First-principles data

Compound, Symmetry, measured, Theory, Remark, Volume [Å³ per atom]
ScAlN2, P-4m2, -, MS2, -, 12.4
Rh1 Ru3, #221, -, PBEsol, -, 13.4
As3 Ga4 Sb1, #25, -, r2SCAN, -, 24.2
LiCa2Mg2B3N6, Fmmm, -, PET-OMat-S (machine-learned potential), -, 11.5
Ca1 In2 P2, #194, "volume 24.39 Å³/atom (90 K, diffraction)", SevenNet-0+D3(BJ) (machine-learned potential), -, 24.4
Ag1 In1 Se2, #129, Ag1 In1 Se2 (I-42d): volume 27.00 Å³/atom (diffraction), PET-MAD-S 1.6 (machine-learned potential), -, 23.0
Fe1 Se1, #129, "volume 19.68 Å³/atom (293 K, diffraction)", rev-vdW-DF2, doubtful, 18.2
Ge2Sc2SeTe4, Cm, -, r2SCAN+rVV10, -, 28.1
S1 Se1 Sn1, #156, -, LDA, -, 23.1
Cd1 Mg3 O4, #12, -, PBE, -, 10.7
Al1 Cu5, #10, -, LDA, -, 11.5
Bi2 Pb1 Se4, #166, -, rev-vdW-DF2, -, 29.1
Cd1 Sn1 Te3, #160, -, MACE-MPA-0 (machine-learned potential), -, 30.9
Bi2SeS2, Pm, -, SevenNet-l3i5+D3(BJ) (machine-learned potential), -, 26.2
CuPt-type InGaAs2, -, -, PET-OMAD-S (machine-learned potential), -, 25.5
t-HfO2, -, HfO2 (P21/c): volume 11.53 Å³/atom (diffraction), r2SCAN, -, 11.1
WMo2S6, Cm, -, PET-OMAD-S+D3(BJ) (machine-learned potential), -, 16.3
Ca1 O6 Pb1 Ti1 Zr1, #82, -, AM05, -, 12.5
N4 Na1 Sc1 Zn4, #10, -, PET-OMAD-S (machine-learned potential), -, 11.2
Sb2 Se3, #62, volume 26.92 Å³/atom (diffraction), PET-OMAD-S+D3(BJ) (machine-learned potential), -, 24.6
KNaZn2F6, Fm-3m, -, vdW-DF-C09, -, 13.1
Bi8Te3Se3, C2/m, -, PET-OMAD-S+D3(BJ) (machine-learned potential), -, 29.8
C3 Hf1 Nb1 Ta1, #44, -, PBEsol, -, 11.3
zinc blende ZnSe, #216, volume 22.55 Å³/atom (diffraction), PBE, -, 24.3